Q: What does HSE06+D3 give for corundum-type Mg4Nb2O9 (remark: of the electrons alone, at long wavelengths)?
A: The refraction index is 1.91 and the birefringence is 0.0225.

Task: estimate the RPBE result for orthorhombic BiCu3O2(SeO3)2Cl (space group Pmmn, No. 59) (remark: of the electrons alone, at long wavelengths).
Answer: refraction index 2.45 and birefringence 0.655

Q: What does PBE+D3 give for trigonal Sr5Nb4O15 (space group P-3c1, No. 165) (remark: of the electrons alone, at long wavelengths)?
A: The refraction index is 2.21 and the birefringence is 0.151.

Q: What does PBEsol give for cubic Na2WO4 (space group Fd-3m, No. 227) (remark: of the electrons alone, at long wavelengths)?
A: The refraction index is 1.69 and the birefringence is 0.000.
Measurements on Na2WO4 (Fd-3m) find a refractive index of 1.679 (powder, at 589 nm, grain immersion).

Task: estimate the revPBE result for weissbergite (TlSbS2) (remark: of the electrons alone, at long wavelengths).
Answer: refraction index 2.31 and birefringence 1.20

Task: estimate the PBEsol result for rock-salt BaS (after r2SCAN+rVV10 structural relaxation) (remark: on the structure from r²SCAN+rVV10, of the electrons alone, at long wavelengths).
Answer: refraction index 2.22 and birefringence 0.000
Measurements on BaS (Fm-3m) find a refractive index of 2.155 (at 589 nm).

Task: estimate the PBE result for scheelite-type SrMoO4 (space group I41/a, No. 88) (remark: of the electrons alone, at long wavelengths).
Answer: refraction index 1.89 and birefringence 0.000630
In the lab, it shows a refractive index of 1.91 (at 589 nm).

Q: What does PBE0 give for calcite CaCO3 (remark: of the electrons alone, at long wavelengths)?
A: The refraction index is 1.59 and the birefringence is 0.158.
As measured, CaCO3 (R-3c) has a refractive index of 1.6 (calcite, at 589 nm, single value) and a size of the birefringence of 0.17 (calcite, at 589 nm).

Task: estimate the HSE06 result for inverse spinel CoGa2O4 (space group Imma, No. 74) (structure relaxed at the r²SCAN level) (remark: on the structure from r²SCAN, of the electrons alone, at long wavelengths).
Answer: refraction index 1.97 and birefringence 0.0222
Experiment gives CoGa2O4 (spinel, Fd-3m) a refractive index of 2.212 (single crystal, at 300 nm, ellipsometry).

Q: What does r2SCANh give for cubic BaF2 (space group Fm-3m) (remark: of the electrons alone, at long wavelengths)?
A: The refraction index is 1.49 and the birefringence is 0.000.
In experiments on BaF2 (Fm-3m), the refractive index is 1.46 (infrared window material).

Q: What does PBE+D3 give for monoclinic BaGa2Si2O8 (space group C2/c, No. 15) (remark: of the electrons alone, at long wavelengths)?
A: The refraction index is 1.69 and the birefringence is 0.0177.

Task: estimate the HSE06+D3 result for zabuyelite (Li2CO3) (remark: of the electrons alone, at long wavelengths).
Answer: refraction index 1.52 and birefringence 0.138
Measurements on it find a refractive index of 1.43 (monoclinic, at 589 nm, lower of two listed values).